Calculated properties

## CsKAg₄Cl₄IBr (space group Pm)
AM05 results
computed bandgap energy: 2.19 eV

## monoclinic zirconia(001) surface, 10.4 Å film
PBEsol results
electron affinity: 3.50 eV
measured: ZrO2 (phase not stated): electron affinity 2.5 eV

## zinc-blende GaAs (space group F-43m), (110) surface, 8.2 Å film
PBE results
mean NN distance: 2.470 Å
slab thickness d between the centres of the outermost atoms: 6.615 Å
minimum nearest-neighbour distance: 2.456 Å

## high-temperature clinoenstatite (MgSiO3) (space group C2/c), (001) surface, 4.9 Å film
PBEsol results
computed minimum direct band gap: 3.396 eV
measured: bulk MgSiO3 (enstatite, Pbca): band gap 8.8 eV (300 K, normal-incidence specular reflectance)

## Mg₂Y Laves phase, neutral Y on the Mg site (site 2 of 2), 36-atom cell, Y-rich
PBEsol results
formation energy: 0.36 eV

## Pb2CGe (space group R3m)
PET-OMat-S (machine-learned potential) results
bulk modulus B: 45 GPa

## Si₃H (space group P-3m1), 2D sheet, 2 layers
LDA results
electron affinity: 3.99 eV

## ZrMo₂N₃(10-10) surface (space group P6₃22), 13.0 Å film
LDA results
mean NN distance: 2.125 Å
slab thickness d between the centres of the outermost atoms: 11.67 Å
minimum nearest-neighbour distance: 2.032 Å

## Hf4CN3 (space group Pm-3m), neutral Hf vacancy (next to 2 C and 4 N), 32-atom cell
rev-vdW-DF2 results
DOS near EF (about ±0.4 eV): 0.222 states/eV per atom

## IrCo₂NiAl₄ (space group P4/mmm), Zn atom occupying a Ni lattice site, 1 in 4
PET-OMat-S (machine-learned potential) results
substitutional energy: 1.46 eV

## HfZr3O8 (space group I-42m), Y substituting for Zr (site 1 of 2), 1 in 12
r2SCAN results
net spin magnetic moment per cell: 1 μ_B
maximum site-projected spin moment: 0.060 μ_B

## CeRuPO (space group P4/nmm)
LAK results
DOS near EF (about ±0.4 eV): 0.456 states/eV per atom
near-EF spin polarization: 56.26 %
maximum site-projected spin moment: 0.858 μ_B

## W₃Mo₅N₈ (space group Cm), neutral W on the Mo site (site 3 of 3), 32-atom cell
r2SCAN results
average nearest-neighbor outward relaxation at the defect site: -0.015 Å
maximum host-atom displacement Δr_max: 0.021 Å

## 2H-WSSe (space group P63mc), sheet, 2 layers
LDA results
cleavage energy Ecl: 0.25 J m⁻²

## Mn₃Sn(0001) surface (space group P6₃/mmc), 8.5 Å film
PET-OMat-S (machine-learned potential) results
surface energy σ: 1.38 J m⁻²

## delafossite LaCuO₂, neutral La on the Cu site, 32-atom cell
PBE+D3(BJ) results
maximum site-projected spin moment: 0.000 μ_B

## MgZnSe₂ (space group P3m1)
PBE+D3(BJ) results
computed minimum direct band gap: 1.659 eV

## TiNiSi₄ (space group R-3m), Co atom occupying a Ni lattice site, 1 in 4
PBEsol results
substitutional energy: -0.54 eV

## TiMo(100) surface (space group Cmmm), 11.1 Å film
PET-MAD-S 1.6 (machine-learned potential) results
surface energy σ: 2.70 J m⁻²

## InGaAl2N4 (space group Cm), neutral Ga vacancy (site 2 of 2), 32-atom cell, from the pure elements
MACE-MPA-0 (machine-learned potential) results
formation energy: 6.85 eV

## Janus SnSSe (space group P3m1)
LDA results
conduction-band effective mass: 0.30 m0

## yttrium tantalate (space group P2₁)
PBEsol results
cell volume per atom: 11.6 Å³ per atom
measured: YTaO4 (P2/c): volume 12.21 Å³/atom (diffraction)

## Ni₃GeSi₂ (space group Pmmn)
MACE-MPA-0 (machine-learned potential) results
cell volume per atom: 12.1 Å³ per atom

## FeBiI (space group Pmn2₁)
PET-OMat-S (machine-learned potential) results
cell volume per atom: 24.6 Å³ per atom

## MgAg₃(100) surface (space group I4/mmm), 6.1 Å film
r2SCAN results
DOS near EF (about ±0.2 eV): 0.309 states/eV per atom

## cadmium stannate (space group Pbam)
PBE results
cell volume per atom: 13.3 Å³ per atom
measured: volume 12.51 Å³/atom (diffraction)

## BaPtSb (space group P-6m2), neutral Sb vacancy, 24-atom cell, from the pure elements
optB88-vdW results
remark: doubtful: it includes the strain energy of another functional's geometry
formation energy: 2.55 eV

## La₃Sc(0001) surface (space group P6₃/mmc), 5.7 Å film
PBE results
electron work function: 3.41 eV

## In₄Se₃S, 2D sheet
PBE results
remark: doubtful
electron affinity: 4.53 eV

## magnesium orthostannate(100) surface (space group Pbam), 7.8 Å film
SevenNet-0 (machine-learned potential) results
surface energy σ: 1.41 J m⁻²

## Ba₅P₄(001) surface (space group Pnma), 8.4 Å film
r2SCAN results
computed bandgap energy: 1.05 eV

## In₂SeS (space group R3m), 2D sheet, 3 layers
r²SCAN+D3(BJ) results
remark: doubtful
valence band maximum below the vacuum level: 6.15 eV